Calculated properties

Task: estimate the GGA-PBEsol result for TaNbW<sub>2</sub>O<sub>8</sub> (Cmm2, orthorhombic).
Answer: volume 11.4 Å³/atom

Task: estimate the r²SCAN result for Tl<sub>3</sub>GeF<sub>7</sub> (P4/mbm, tetragonal).
Answer: volume 17.1 Å³/atom

Q: What does DFT-LDA give for Ga<sub>5</sub>Al<sub>3</sub>P<sub>3</sub>As<sub>5</sub> (P3m1, trigonal)?
A: The volume is 21.3 Å³/atom.

Q: What does GFN1-xTB (tight binding) give for Ga<sub>2</sub>AlPAs<sub>2</sub> (P3m1, trigonal)?
A: The volume is 22.8 Å³/atom.

Task: estimate the EAM (force field) result for B2 CoAl (Pm-3m) (+0.5% biaxial strain in the (001) plane).
Answer: volume 13.1 Å³/atom

Q: What does GGA-PBEsol give for Mg2PBr (P-6m2)?
A: The volume is 24.2 Å³/atom.

Task: estimate the BKS (force field) result for SiO<sub>2</sub> (C2/c, monoclinic) (remark: doubtful: it relaxed to a cell whose proportions differ from the given one's by over 8%).
Answer: volume 13.2 Å³/atom
When it is measured, the volume is 17.22 Å³/atom (diffraction).

Q: What does GGA-PBEsol give for NiAs-type MnSb?
A: The volume is 19.6 Å³/atom.
In experiments on it, the volume is 21.57 Å³/atom (diffraction).

Task: estimate the GGA-PBEsol result for B1 ScN.
Answer: volume 11.1 Å³/atom
Experiment gives it a volume of 11.39 Å³/atom (diffraction).

Q: What does PET-OMat-S (machine-learned potential) give for RuCoPd2Si8 (P4mm)?
A: The volume is 15.1 Å³/atom.

Q: What does GGA-PBE give for Pb<sub>3</sub>Si<sub>2</sub>C<sub>3</sub> (P3m1, trigonal)?
A: The volume is 19.2 Å³/atom.

Task: estimate the GGA-PBEsol result for Ta<sub>5</sub>Nb<sub>3</sub>C<sub>8</sub> (R-3m, rhombohedral).
Answer: volume 11.0 Å³/atom

Task: estimate the GGA-PBEsol result for Ti<sub>2</sub>NbC<sub>2</sub>N (I4mm, tetragonal) (-1.5% [100] uniaxial strain).
Answer: volume 10.0 Å³/atom

Q: What does MACE-MPA-0 (machine-learned potential) give for beta-quartz GeO2 (P6222)?
A: The volume is 16.8 Å³/atom.
Experiment gives GeO2 (P42/mnm) a volume of 9.22 Å³/atom (diffraction).

Q: What does PW91 give for W<sub>3</sub>Mo (P2/m, monoclinic)?
A: The volume is 16.1 Å³/atom.

Q: What does GGA-PBE give for Nb<sub>7</sub>Ni<sub>6</sub>B<sub>8</sub> (P6/m, hexagonal)?
A: The volume is 11.0 Å³/atom.